Calculated properties

At the MACE-MPA-0 (machine-learned potential) level, Ba10InAl10Sn in Pmm2, no. 25 shows a bulk modulus of 30 GPa.

According to PBE+D3(BJ), W3ReSe8 in P-6m2, no. 187 (-0.8% [11-20] uniaxial strain) has a magnetic moment of 0.0 μB/atom.

At the MACE-MPA-0 (machine-learned potential) level, Zr2Au in I4/mmm shows a volume of 21 Å³/atom. In the lab, it shows a volume of 20.52 Å³/atom (diffraction).

According to PBEsol, Heusler LiNi2Sn has a density of 7.791 g/cm³, a mean distance to the nearest neighbour of 2.562 Å, a lattice constant a of 5.917 Å and a mean distance from the Ni site to its 8 nearest neighbours of 2.562 Å. Measurements on it find a = 5.963 Å (diffraction).

At the MACE-MPA-0 (machine-learned potential) level, Nb6AlSiC4 in P-6m2, no. 187 shows an elastic constant C44 of 131.2 GPa, a Poisson's ratio (Hill average) of 0.291, a longitudinal speed of sound in a polycrystal of 7.280 km/s, a transverse speed of sound in a polycrystal of 3.954 km/s and an elastic Debye temperature of 553.4 K.

At the PBEsol level, Tl2FBr in P4/mmm, no. 123 (remark: without LO-TO splitting) shows a highest zone-center phonon of 94 cm-1.

At the r²SCAN level, InBi in F-43m, no. 216 (remark: doubtful) shows a density of states within about 0.2 eV of the Fermi level of 0.046 states/eV per atom.

According to PBE, δ-NbN has an elastic constant C44 of 83.68 GPa, a Poisson's ratio (Hill average) of 0.310, a longitudinal speed of sound in a polycrystal of 7.708 km/s, a transverse speed of sound in a polycrystal of 4.046 km/s and an elastic Debye temperature of 609.8 K. Experimentally, NbN (Fm-3m) has a C44 of 117 GPa (295 K, neutron scattering), a Poisson's ratio of 0.26 (sound velocity) and a Debye temperature of 363 K (calorimetric, heat capacity). Experimentally, NbN (hexagonal epsilon-NbN, P63/mmc) has a longitudinal speed of sound of 8.77 km/s (ceramic, 300 K, ultrasonic interferometry) and a transverse speed of sound of 4.91 km/s (ceramic, 300 K, ultrasonic interferometry).

According to PBEsol, ordered Hg0.5Zn0.5Se in P3m1, no. 156 (+2% [0001] uniaxial strain) has an energy relative to the unstrained cell of 2.489 meV/atom and a uniaxial stress, positive in tension of 1.605 GPa.

At the GW (G0W0 from LDA) level, NaMgAs in P4/nmm, no. 129 shows a calculated band gap of 1.6 eV.

At the LDA level, rock-salt TiN in Fm-3m, no. 225 shows a volume of 9 Å³/atom. As measured, it has a volume of 9.49 Å³/atom (diffraction).

According to LDA, ordered Hf0.5Zr0.5O2 in P2_1/c, no. 14 ([001]–[010] shear strain: +3.38%) has a calculated smallest direct gap of 3.641 eV.

At the PBE level, beta-BiPd (biaxially strained by +0.5% in the (001) plane) shows a volume of 22 Å³/atom. Experiment gives unstrained BiPd (Cmc21) a volume of 20.90 Å³/atom (diffraction).

At the PBEsol level, ZrCuSi2 in P4/nmm, no. 129 (-3% biaxial (001) strain at constant perpendicular cell length) shows a density of states within about 0.2 eV of the Fermi level of 0.368 states/eV per atom, an energy relative to the unstrained cell of 32.55 meV/atom and a mean in-plane stress, positive in tension of -12.33 GPa.

At the PBEsol level, CsScF4 in I-4m2, no. 119 (keeping the CsGaF4 lattice) (remark: doubtful) shows a longitudinal speed of sound in a polycrystal of 3.208 km/s, a transverse speed of sound in a polycrystal of 1.624 km/s and an elastic Debye temperature of 200.8 K.

According to PBEsol, Sn2CGe in R3m, no. 160 (+2% [1-100] uniaxial strain) has a lattice constant a of 3.950 Å, a lattice constant c of 19.78 Å, a density of 6.088 g/cm³, a mean distance to the nearest neighbour of 2.317 Å, a shortest distance from Sn to its first shell of neighbours of 2.196 Å and a longest distance from Sn to its first shell of neighbours of 2.364 Å.

At the PBE level, SrNaIn2 in Fm-3m (-0.8% uniaxial strain along [110]) (remark: without LO-TO splitting) shows a highest zone-center phonon of 144 cm-1.

At the r²SCAN+D3(BJ)-ATM level, TaNbS5 in P1 shows a volume of 23 Å³/atom.

At the r²SCAN level, ordered Ga0.75Al0.25P in Pmm2, no. 25 (remark: doubtful) shows an electron effective mass of 0.31 m_e.

According to SCAN, Sn2Zr2CGe3 in R3m (remark: doubtful: it includes the strain energy of another functional's geometry) has a formation energy of 0.2 eV/atom.

At the PBEsol level, CaZn5O6 in P3m1 shows a formation energy of -1.7 eV/atom.

According to PBEsol, YGa3 in Pm-3m, no. 221 (at p = 10 GPa) (remark: without LO-TO splitting) has a highest zone-center phonon of 253 cm-1.

According to r²SCAN+D4, BiSbS3 in C2, no. 5 (biaxially strained by +1% in the (001) plane) has a hole mass (harmonic mean over directions) of 0.870 m_e, an energy relative to the unstrained cell of 0.563 meV/atom and a mean in-plane stress, positive in tension of 0.376 GPa.

At the SevenNet-0 (machine-learned potential) level, Co2PtMn in Pmmm, no. 47 (remark: not the ground state; doubtful: it relaxed to a cell whose proportions differ from the given one's by over 8%) shows a shear modulus (Hill average) of 62.00 GPa, a Young's modulus (Hill average) of 170.3 GPa, a Poisson's ratio (Hill average) of 0.373, a longitudinal speed of sound in a polycrystal of 4.912 km/s, a transverse speed of sound in a polycrystal of 2.209 km/s and an elastic Debye temperature of 323.8 K.